First-principles data

- Zr3SiO8 [R-3m]: SCAN volume 10 Å³ per atom
- SnSSe [R3m], under uniaxial strain of +1.6% in the [1-100] direction: DFT-LDA volume 24 Å³ per atom
- VRuSi [F-43m]: DFT (PBEsol) volume 15 Å³ per atom
- IrAgCu [Imm2], under 3 GPa: PET-OMat-S (machine-learned potential) volume 15 Å³ per atom
- RuCu9Al2 [P-3m1], at 7.5 GPa: r2SCAN meta-GGA volume 12 Å³ per atom
- AlSb [P4/mmm]: DFT (PBEsol) volume 25 Å³ per atom [observed: AlSb (F-43m): volume = 28.86 Å³/atom (diffraction)]
- Y3ScO6 [R3], -0.5% biaxial strain parallel to (10-10): PET-OMAD-S (machine-learned potential) volume 13 Å³ per atom
- CaGe2 [P-3m1]: PET-OMat-S (machine-learned potential) volume 24 Å³ per atom
- Pb2SiN2Cl2 [C2/m], under 2 GPa: rVV10 volume 21 Å³ per atom
- CoNiSi4 [P4/mmm], under 1.5 GPa: CHGNet 0.3.0 (machine-learned potential) volume 13 Å³ per atom
- Co2GeSi [P4/mmm]: DFT (PBE) volume 12 Å³ per atom
- SmYMn4Ge4 [P4/mmm]: DFT (PBE) volume 17 Å³ per atom
- cubic BaZrO3 [Pm-3m], -1% biaxial strain in the (111) plane: DFT (PBE) volume 15 Å³ per atom [observed: unstrained BaZrO3 (Pm-3m): volume = 14.73 Å³/atom (diffraction)]
- Mn2CoNiSb2 [R3m], under 12 GPa: DFT (PBEsol) volume 15 Å³ per atom
- B2 NiTi [Pm-3m]: DFT (PBE) volume 14 Å³ per atom [observed: NiTi (P21/m): volume = 13.70 Å³/atom (diffraction)]
- LiLaIn6 [P4/mmm], under uniaxial strain of +1% in the [110] direction: MACE-MPA-0 (machine-learned potential) volume 26 Å³ per atom